Calculated properties

With r²SCAN, we obtain for cadmium sulfide (CdS) (F-43m) (fully relaxed (111)[1-10] shear deformation) (remark: on a k-mesh that may miss the band edges) a calculated Eg at 36.8% strain in shear of 1.19 eV and a calculated Eg at 38.5% strain in shear of 1.20 eV.

With HSE06 on r2SCAN geometries, we obtain for aluminum arsenide (AlAs) (F-43m) (shear plane (111), shear direction [11-2], isotropic tension held at 2 GPa, remaining stresses relaxed, with the hydrostatically expanded crystal as the stress and strain reference) (remark: on a coarse k-mesh that may miss the band edges) an Eg at the highest stress reached with r2SCAN of 0.00 eV.

Calculations on decohesion between adjacent (110) planes in aluminum nitride (AlN) (F-43m) (cleavage across an interplanar gap of 1.54 Å, exposing Al and N atoms on each side) with r²SCAN (remark: on a k-mesh that may miss the band edges) yield a calculated band gap at a rigid opening of 1.05 Å of 3.32 eV, a calculated band gap at a rigid opening of 1.4 Å of 2.78 eV, a calculated band gap at a rigid opening of 1.9 Å of 2.24 eV, a calculated band gap at a rigid opening of 2.6 Å of 1.92 eV and a calculated band gap at a rigid opening of 3.6 Å of 1.85 eV.

Calculations on decohesion between adjacent (010) planes in gallium oxide (Ga2O3) (C2/m) (β-Ga2O3-type structure, axes b < c < a, β = 104°, cleaved across a 1.52 Å interplanar gap, mixed Ga/O termination on both faces) with r²SCAN (remark: on a k-mesh that may miss the band edges) yield a calculated band gap at a rigid opening of 0.15 Å of 2.69 eV, a calculated band gap at a rigid opening of 0.3 Å of 2.37 eV, a calculated band gap at a rigid opening of 0.45 Å of 2.06 eV, a calculated band gap at a rigid opening of 0.6 Å of 1.75 eV, a calculated band gap at a rigid opening of 0.8 Å of 1.37 eV and a calculated band gap at a rigid opening of 1.05 Å of 0.96 eV.

With HSE06 on r2SCAN geometries, we obtain for aluminum antimonide (AlSb) (F-43m) (fully relaxed (111)[11-2] shear deformation) (remark: on a coarse k-mesh that may miss the band edges) an Eg at the highest stress reached with r2SCAN of 0.00 eV.

Calculations on lithium tantalate (LiTaO3) (R3c) (structure type LiNbO3, equal biaxial tensile strain parallel to (0001), stress-free along the normal) with r²SCAN (remark: the structure may change to another form before the highest stress; on a k-mesh that may miss the band edges; past the first instability in r2SCAN) yield a calculated bandgap under a biaxial strain of 10.5% of 3.73 eV, a calculated bandgap under a biaxial strain of 11% of 3.64 eV, a calculated bandgap under a biaxial strain of 11.5% of 3.55 eV, a calculated bandgap under a biaxial strain of 12% of 3.47 eV, a calculated bandgap under a biaxial strain of 12.2% of 3.49 eV and a calculated bandgap under a biaxial strain of 12.5% of 3.44 eV.

Calculations on cleavage on the (211) plane of SrF2 (Fm-3m) (fluorite-type structure, cut between atomic planes 1.18 Å apart, with Sr and F outermost on both sides) with r²SCAN (remark: on a k-mesh that may miss the band edges) yield a calculated band gap at large rigid separation of 3.68 eV.

With HSE06 on r2SCAN geometries, we obtain for cadmium telluride (CdTe) (F-43m) ([211] tensile deformation with full transverse and shear relaxation) (remark: on a coarse k-mesh that may miss the band edges) an Eg at the highest stress reached with r2SCAN of 0.83 eV.

With HSE06 on r2SCAN geometries, we obtain for gallium antimonide (GaSb) (F-43m) ([110] tensile deformation with full transverse and shear relaxation) (remark: on a coarse k-mesh that may miss the band edges) an Eg at the highest stress reached with r2SCAN of 0.00 eV.

Calculations on cleavage on the (111) plane of BP (F-43m) (cut between atomic planes 1.96 Å apart, with B outermost on one side and P on the other) with r²SCAN (remark: on a k-mesh that may miss the band edges) yield a calculated band gap at a rigid opening of 0.15 Å of 1.39 eV, a calculated band gap at a rigid opening of 0.3 Å of 1.36 eV, a calculated band gap at a rigid opening of 0.45 Å of 1.31 eV, a calculated band gap at a rigid opening of 0.53 Å of 1.28 eV, a calculated band gap at a rigid opening of 0.6 Å of 1.24 eV and a calculated band gap at a rigid opening of 0.8 Å of 1.09 eV.

Calculations on an ordered alloy formed by replacing 1 out of every 8 P atoms with N in indium phosphide (InP) (F-43m) (cell formula In8P7N, SG F-43m, charge 0, shear plane (111), shear direction [11-2], other σij = 0) with HSE06 on r2SCAN geometries (remark: on a coarse k-mesh that may miss the band edges) yield a band gap at the r2SCAN peak stress (highest occupied to lowest unoccupied level, zero if the solute adds carriers) of 0.33 eV.

Calculations on indium antimonide (InSb) (F-43m) (fully relaxed (111)[11-2] shear deformation) with HSE06 on r2SCAN geometries (remark: on a coarse k-mesh that may miss the band edges) yield an Eg at the highest stress reached with r2SCAN of 0.32 eV.

With r2SCAN+rVV10, we obtain for decohesion between adjacent (0001) planes in zirconium disulfide (ZrS2) (P-3m1) (1T polytype, split across a 2.97 Å interplanar gap, sulfur exposed on both sides) (remark: on a k-mesh that may miss the band edges) a calculated band gap at a rigid opening of 0.15 Å of 1.21 eV, a calculated band gap at a rigid opening of 0.3 Å of 1.24 eV, a calculated band gap at a rigid opening of 0.45 Å of 1.27 eV, a calculated band gap at a rigid opening of 0.6 Å of 1.29 eV, a calculated band gap at a rigid opening of 0.64 Å of 1.30 eV and a calculated band gap at a rigid opening of 0.8 Å of 1.32 eV.

With r²SCAN, we obtain for an ordered alloy with N on 1 of 16 Si sites in Si (Fd-3m) (neutral Si15N cell of symmetry R3m, in tension along [111], other stresses relaxed) (remark: run without spin, though a magnetic state lies lower at the highest stress; the cell distorts with no load, and only one orientation of that was followed; on a k-mesh that may miss the band edges) a calculated band gap at 0% tensile strain (highest occupied to lowest unoccupied level, zero if the solute adds carriers) of 0.00 eV, a calculated band gap at 1% tensile strain (highest occupied to lowest unoccupied level, zero if the solute adds carriers) of 0.00 eV, a calculated band gap at 2.5% tensile strain (highest occupied to lowest unoccupied level, zero if the solute adds carriers) of 0.00 eV, a calculated band gap at 5% tensile strain (highest occupied to lowest unoccupied level, zero if the solute adds carriers) of 0.00 eV, a calculated band gap at 7.5% tensile strain (highest occupied to lowest unoccupied level, zero if the solute adds carriers) of 0.00 eV and a calculated band gap at 10% tensile strain (highest occupied to lowest unoccupied level, zero if the solute adds carriers) of 0.00 eV.

With HSE06 on r2SCAN geometries, we obtain for MgF2 (P42/mnm) (rutile-type structure, in shear on (001) along [010], other stresses relaxed) (remark: on a coarse k-mesh that may miss the band edges) an Eg at the highest stress reached with r2SCAN of 8.08 eV.

With r²SCAN, we obtain for titanium dioxide (TiO2) (P4_2/mnm) (rutile type, shear system (010)[001], other stress components held at zero) (remark: on a k-mesh that may miss the band edges; past the first instability in r2SCAN) a calculated Eg at 24.5% strain in shear of 1.84 eV, a calculated Eg at 28% strain in shear of 1.74 eV, a calculated Eg at 31.5% strain in shear of 1.66 eV, a calculated Eg at 33.4% strain in shear of 1.62 eV, a calculated Eg at 35% strain in shear of 1.54 eV and a calculated Eg at 36.8% strain in shear of 1.46 eV.

Calculations on BeO (P63mc) (wurtzite structure) with r²SCAN (remark: on a k-mesh that may miss the band edges) yield a calculated band gap of 8.53 eV. Experiment gives BeO (wurtzite, P63mc) a band gap of 10.6 eV.

With HSE06 on r2SCAN geometries, we obtain for indium arsenide (InAs) (F-43m) (fully relaxed (001)[110] shear deformation) (remark: on a coarse k-mesh that may miss the band edges) an Eg at the highest stress reached with r2SCAN of 0.00 eV.

With PBEsol + non-self-consistent spin-orbit coupling on rescaled r2SCAN geometries, we obtain for a freestanding [100]-oriented nanowire, 0.45 nm in diameter, of palladium monosilicide (PdSi) (Pnma) (6-atom Pd3Si3 repeat unit) (remark: partly reconstructed from the ideal cut) a calculated band gap of 0.33 eV. When undoped PdSi (B31, Pnma) is measured, the band gap is 0 eV (a metal, no gap).

With r2SCAN+rVV10, we obtain for hafnium disulfide (HfS2) (P-3m1) (1T, tension along [2-1-10], other stresses relaxed) (remark: on a k-mesh that may miss the band edges) a calculated bandgap under a tensile strain of 12.5% of 1.13 eV.